{"formula": "ZnAg", "sg": "Fd-3m", "xc": "PET-OMat-S (machine-learned potential)", "formation energy from the elements [eV/atom]": -0.01, "lab value": "ZnAg (phase not stated): formation enthalpy = -14.2 kJ/mol (298 K)"}
{"formula": "BiNiAgBr", "sg": "R3m", "case": "at 4.5 GPa", "xc": "PBE", "density of states within about 0.2 eV of the Fermi energy [states/eV per atom]": 0.573, "⟨vF⟩ [10⁵ m/s]": 3.916}
{"formula": "Mn8Nd5Er2Si10", "sg": "Cmmm", "xc": "PBE", "formation energy from the elements [eV/atom]": -0.49}
{"formula": "PtK2H4", "sg": "I4/mmm", "case": "-1.6% uniaxial strain along [100]", "xc": "PBE", "theoretical minimum direct energy gap [eV]": 2.641}
{"formula": "PtNiSi2", "sg": "P4mm", "xc": "PBE", "atomic volume [Å³/atom]": 13.4}
{"formula": "ordered In0.5Ga0.25Al0.25N", "sg": "P3m1", "case": "+2.4% uniaxial strain along [0001]", "xc": "PBE0@PBE", "theoretical band gap [eV]": 1.90}
{"formula": "Ti2HfN3", "sg": "P-3m1", "xc": "optB88-vdW", "density of states within about 0.2 eV of the Fermi energy [states/eV per atom]": 0.361}
{"formula": "InCuTe2", "sg": "P3m1", "xc": "B3PW91", "theoretical band gap [eV]": 0.00, "lab value": "InCuTe2 (chalcopyrite, I-42d): band gap = 0.95 eV (298 K)"}
{"formula": "ordered Ta0.5Nb0.5C", "sg": "P-6", "case": "+2.25% uniaxial strain along [0001]", "xc": "LDA (VWN)", "theoretical band gap [eV]": 0.00}
{"formula": "VPbO4", "sg": "I41/amd", "xc": "PBE", "formation energy from the elements [eV/atom]": -1.75}
{"formula": "NaSi5", "sg": "P-421m", "xc": "PET-OMat-S (machine-learned potential)", "atomic volume [Å³/atom]": 18.3}
{"formula": "Li2AuGe", "sg": "F-43m", "case": "at 3 GPa", "xc": "PBE", "a [angstrom]": 6.167, "mass density [g cm⁻³]": 8.027, "mean nearest-neighbour (NN) spacing [angstrom]": 2.671, "min. Ge–1NN distance [angstrom]": 2.671, "distance from Ge to its farthest first-shell neighbor [angstrom]": 2.671, "volume change [%]": -4.122, "lab value": "Li2AuGe (F-43m) at ambient pressure: a = 6.17 Å (diffraction)"}
{"formula": "ZnCd2S2Se", "sg": "P3m1", "xc": "GW (G0W0@PBE)", "theoretical band gap [eV]": 1.19}
{"formula": "ordered In0.5Ga0.5Sb", "sg": "Pmc21", "xc": "PBE", "atomic volume [Å³/atom]": 33.2}
{"formula": "SnZrBa2O6", "sg": "Fm-3m", "case": "+2.4% shear strain between [001] and [110]", "xc": "PBEsol", "E_strained − E_unstrained [meV per atom]": 2.272, "τ_shear [GPa]": 2.135}
{"formula": "Al5InN5Sb", "sg": "P3m1", "case": "+2% biaxial strain in the (0001) plane", "xc": "MACE-MPA-0 (machine-learned potential)", "E_strained − E_unstrained [meV per atom]": 6.586, "average in-plane stress (tensile positive) [GPa]": 3.634}
{"formula": "InNaS2", "sg": "R-3m", "xc": "PBEsol", "remark": "without LO-TO splitting", "highest Γ-point phonon frequency [cm⁻¹]": 284, "lab value": "InNaS2 (rhombohedral layered, R-3m): highest zone-centre phonon = 293 cm⁻¹ (film, 300 K, Raman)"}
{"formula": "Sn6SSe3Te2", "sg": "C2/m", "case": "+2.4% biaxial strain in the (001) plane", "xc": "r2SCAN", "E_strained − E_unstrained [meV per atom]": 7.843, "average in-plane stress (tensile positive) [GPa]": 1.737}
{"formula": "ordered ZnS0.75Se0.25", "sg": "Pm", "case": "+1.5% uniaxial strain along [001]", "xc": "LDA", "hole effective mass mh* harmonically averaged over directions [m_e]": 0.390, "E_strained − E_unstrained [meV per atom]": 1.140, "uniaxial stress σ (positive in tension) [GPa]": 1.301}
{"formula": "AlTi", "sg": "P-6m2", "case": "at 4 GPa", "xc": "PBEsol", "volume change [%]": -3.354}
{"formula": "GeSSe", "sg": "P3m1", "xc": "PBEsol", "remark": "doubtful: it includes the strain energy of another functional's geometry", "formation energy from the elements [eV/atom]": -0.20}
{"formula": "CoPtNi6", "sg": "Pmm2", "xc": "PBEsol", "mass density [g cm⁻³]": 11.36, "mean nearest-neighbour (NN) spacing [angstrom]": 2.452, "a [angstrom]": 4.074, "lattice parameter b [angstrom]": 5.027, "c lattice constant [angstrom]": 4.329, "average Co-site bond length (12 nearest neighbors) [angstrom]": 2.487}
{"formula": "rhombohedral Sb", "case": "at 2 GPa", "xc": "LDA+SOC", "theoretical band gap [eV]": 0.00, "lab value": "Sb (amorphous) at ambient pressure: band gap = 0.1 eV"}
{"formula": "CaCdCl4", "case": "sheet, +1.5% uniaxial strain in its plane, at right angles to a shortest lattice vector", "xc": "revPBE+D3", "valence band maximum below the vacuum level [eV]": 8.12}